rev-vdW-DF2 run on layered LiCoO2 [R-3m] finished: volume per atom = 8.1 A^3/atom; vs measured: volume = 8.04 Å³/atom (298 K, diffraction)
RPBE run on ThCr2Si2-type BaPd2As2 finished: volume per atom = 22.4 A^3/atom
r2SCANh run on skutterudite EuOs4Sb12 finished: volume per atom = 23.9 A^3/atom
OFR2 run on Nb5Si3 [I4/mcm] finished: volume per atom = 16.0 A^3/atom; vs measured: volume = 15.91 Å³/atom (diffraction)
OFR2 run on Cu2SnS3 [Cc] finished: volume per atom = 19.7 A^3/atom; vs measured: volume = 20.06 Å³/atom (293 K, diffraction)
optB88-vdW run on KB3O5 [P21/c] finished: volume per atom = 12.0 A^3/atom
revPBE+D3 run on galena (PbS) finished: volume per atom = 25.9 A^3/atom; vs measured: volume = 25.86 Å³/atom (120 K, diffraction)
SCAN run on CsSc(SeO3)2 [Pnma] finished: volume per atom = 17.2 A^3/atom; vs measured: volume = 17.12 Å³/atom (298 K, diffraction)
RPBE run on Cs2HgSe2 [Pbam] finished: volume per atom = 49.6 A^3/atom; vs measured: volume = 39.83 Å³/atom (100 K, diffraction)
GGA-PBEsol run on WB4 [P63/mmc] finished: volume per atom = 8.2 A^3/atom
HSE run on ZnSc2S4 [Fd-3m] finished: volume per atom = 20.7 A^3/atom
GGA-PBE run on InTe [Fm-3m] finished: volume per atom = 31.1 A^3/atom; vs measured: volume = 29.22 Å³/atom (diffraction)
revPBE+D3 run on RbCuZrS3 [Cmcm] finished: volume per atom = 21.6 A^3/atom
PET-MAD (a learned potential that was trained on r2SCAN), at its own relaxed structure and not DFT's run on alpha-P4S3 [Pnma] finished: volume per atom = 27.3 A^3/atom; vs measured: volume = 24.29 Å³/atom (diffraction)
RPBE run on CsNbB2O6 [Pmn21] finished: volume per atom = 16.6 A^3/atom; vs measured: volume = 14.58 Å³/atom (diffraction)
HSEsol run on zinc-blende BeS [F-43m] finished: volume per atom = 14.1 A^3/atom
r²SCAN run on RbTiO(AsO4) [Pna21] finished: volume per atom = 14.9 A^3/atom; vs measured: volume = 14.90 Å³/atom (295 K, diffraction)
vdW-DF3-opt2 run on KSi2P3 [C2/c] finished: volume per atom = 22.3 A^3/atom; vs measured: volume = 22.44 Å³/atom (296 K, diffraction)
r2SCAN+rVV10 run on body-centered cubic Ag3PO4 finished: volume per atom = 13.4 A^3/atom; vs measured: volume = 13.68 Å³/atom (diffraction)
BLYP run on KNb3O8 [Cmcm] finished: volume per atom = 16.1 A^3/atom; vs measured: volume = 14.91 Å³/atom (diffraction)
SCAN run on CrSb2 [Pnnm] finished: volume per atom = 22.9 A^3/atom; vs measured: volume = 22.59 Å³/atom (diffraction)
PBE+D3 run on BiMnO3 [C2/c] finished: volume per atom = 12.2 A^3/atom
r2SCAN+D4 run on RhPb [P6/mmm] finished: volume per atom = 20.7 A^3/atom; vs measured: volume = 20.61 Å³/atom (diffraction)
revPBE run on orthorhombic V2C finished: volume per atom = 11.1 A^3/atom; vs measured: volume = 10.99 Å³/atom (diffraction)